{"formula": "CaAg", "sg": "Cmcm", "case": "Ga substituting for Ag, 1 in 12", "xc": "PBE+D3(BJ)", "remark": "doubtful: it includes the strain energy of another functional's geometry", "substitution energy [eV]": -0.22}
{"formula": "t-HfO2", "xc": "PBEsol", "formation enthalpy [eV/atom]": -3.59, "experiment": "HfO2 (phase not stated): formation enthalpy -3.919 eV/atom (298 K)"}
{"formula": "monoclinic Ga4Al3As7", "sg": "Cm", "case": "neutral Ga vacancy defect (VGa) (site 4 of 4), 42-atom cell", "xc": "PBE", "maximum local spin moment [μB]": 0.116}
{"formula": "In4TeSeS2", "case": "neutral In vacancy defect (VIn) (next to 1 In, 1 S and 2 Te) in a sheet, 32-atom cell", "xc": "PBE+D3(BJ)", "remark": "doubtful: the moment doesn't fit the electron count, so bands are partly filled on this k-mesh", "total spin moment ms of the cell [μB]": 0.506, "maximum local spin moment [μB]": 0.100}
{"formula": "monoclinic K2TaNbO6", "sg": "Pm", "case": "neutral O vacancy defect (VO) (site 5 of 5), 30-atom cell, from the pure elements", "xc": "r2SCAN", "remark": "doubtful: it includes the strain energy of another functional's geometry", "formation enthalpy [eV]": 5.88}
{"formula": "YNbO4", "sg": "P2/c", "case": "(001) surface, 10.5 Å film", "xc": "PBE", "E_vac − E_VBM [eV]": 6.93}
{"formula": "monoclinic NaMnO2", "sg": "P2/c", "xc": "r2SCAN", "maximum local spin moment [μB]": 3.217, "experiment": "NaMnO2 (C2/m): ordered moment 2.92 μB (for Mn)"}
{"formula": "rhombohedral InGaAs2", "sg": "R3m", "xc": "PBE", "unit cell dimension a [angstrom]": 4.221, "lattice parameter c [angstrom]": 41.46, "crystallographic density Dx [g/cm³]": 5.207, "avg. NN distance rNN [angstrom]": 2.550, "minimum nearest-neighbour distance [angstrom]": 2.485}
{"formula": "orthorhombic AgBiS", "sg": "Pnma", "case": "(010)-oriented surface, 4.4 Å film", "xc": "PET-OMat-S (machine-learned potential)", "surface formation energy [J/m²]": 0.21}
{"formula": "TaNb4Ru5", "sg": "C2/m", "xc": "SevenNet-0 (machine-learned potential)", "remark": "without LO-TO splitting", "highest optical phonon frequency at Γ [cm^-1]": 152}
{"formula": "tetragonal GaBi", "sg": "P4/nmm", "xc": "PBEsol", "V/N [Å^3/atom]": 25.7}
{"formula": "monoclinic Cd2SnS3", "sg": "P21/m", "xc": "PET-MAD-S 1.6 (machine-learned potential)", "V/N [Å^3/atom]": 21.6}
{"formula": "monoclinic PdNi", "sg": "C2/m", "xc": "MEAM (force field)", "remark": "without LO-TO splitting", "highest optical phonon frequency at Γ [cm^-1]": 245}
{"formula": "monoclinic TiMoAl6", "sg": "C2/m", "case": "(010)-oriented surface, 3.8 Å film", "xc": "PBE", "avg. NN distance rNN [angstrom]": 2.622, "slab thickness d between the centres of the outermost atoms [angstrom]": 1.959, "minimum nearest-neighbour distance [angstrom]": 2.567}
{"formula": "rhombohedral BaSrF4", "sg": "R-3m", "xc": "PBE", "arithmetic mean of the Voigt and Reuss shear moduli [GPa]": 26.01, "E_VRH [GPa]": 67.98, "elastic stiffness constant C11 [GPa]": 89.21, "elastic stiffness constant C12 [GPa]": 42.20, "elastic stiffness constant C13 [GPa]": 42.35}
{"formula": "tetragonal FeCo8Se6S2", "sg": "I4/mmm", "xc": "PBEsol", "formation enthalpy [eV/atom]": -0.39}
{"formula": "tetragonal Hf2Ag", "sg": "I4/mmm", "case": "Sc atom occupying a Hf lattice site (ScHf), 5.56% Sc", "xc": "PBEsol", "density of states within about 0.4 eV of the Fermi energy [states/eV per atom]": 0.491}
{"formula": "β-BeO", "case": "(001)-oriented surface, 12.1 Å film", "xc": "PBE+D3", "remark": "doubtful: it includes the strain energy of another functional's geometry", "surface formation energy [J/m²]": 2.12}
{"formula": "AuCuIn8", "sg": "C222", "case": "(010) surface, 6.0 Å film", "xc": "PBE", "density of states within about 0.2 eV of the Fermi energy [states/eV per atom]": 0.511}
{"formula": "orthorhombic TiGeO4", "sg": "Cmmm", "case": "(010)-oriented surface, 12.9 Å film", "xc": "RPBE", "theoretical band gap [eV]": 1.45}
{"formula": "monoclinic Al4P3As", "sg": "Cm", "case": "(010)-oriented surface, 3.9 Å film", "xc": "HSE06", "E_vac − E_VBM [eV]": 6.42}
{"formula": "Ge9Sn2Si", "sg": "Cm", "xc": "PBEsol", "enthalpy of mixing ΔH_mix from the Cm end members Ge3Si and Ge3Sn [meV/atom]": 4.625}
{"formula": "hexagonal TaNb2P3", "sg": "P-6m2", "xc": "optB88-vdW", "density of states within about 0.4 eV of the Fermi energy [states/eV per atom]": 0.290}
{"formula": "trigonal PtNi2CuAl6", "sg": "P3m1", "xc": "r2SCAN", "unit cell dimension a [angstrom]": 4.098, "lattice parameter c [angstrom]": 9.942, "crystallographic density Dx [g/cm³]": 6.176, "avg. NN distance rNN [angstrom]": 2.420, "minimum nearest-neighbour distance [angstrom]": 2.378}
{"formula": "CrB-type NiB", "case": "neutral H interstitial defect (H_i), 24-atom cell, B-rich", "xc": "PET-OMAD-S (machine-learned potential)", "formation enthalpy [eV]": 1.25}
{"formula": "monoclinic HfVSe4", "sg": "P2/m", "case": "two-dimensional structure, 2 layers", "xc": "PBE+D3(BJ)", "energy of cleavage [J/m²]": 0.55}
{"formula": "tetragonal Ba6PbSnO2", "sg": "P4/mmm", "xc": "PBE+D3", "formation enthalpy [eV/atom]": -1.42}
{"formula": "monoclinic SnGe3SeSTe2", "sg": "Pm", "xc": "SevenNet-l3i5 (machine-learned potential)", "formation enthalpy [eV/atom]": -0.20}
{"formula": "tetragonal CdCr2S4", "sg": "I41/amd", "case": "Ga atom occupying a Cd lattice site (GaCd), 1 in 4", "xc": "optB88-vdW", "remark": "doubtful: the moment doesn't fit the electron count, so bands are partly filled on this k-mesh", "theoretical HOMO-LUMO gap [eV]": 0.000}
{"formula": "TaC", "case": "(001)-cut slab, about 9 Å thick, with Hf for the outermost Ta", "xc": "PBE", "electron work function [eV]": 3.12}
{"formula": "D019 Fe3Ga", "sg": "P63/mmc", "case": "(0001)-oriented surface, 8.2 Å film", "xc": "PW91", "net spin moment [μ_B/atom]": 1.73}
{"formula": "Cu3Al", "sg": "Pmmn", "case": "(001) surface, 9.0 Å film", "xc": "PBE", "theoretical band gap [eV]": 0.00}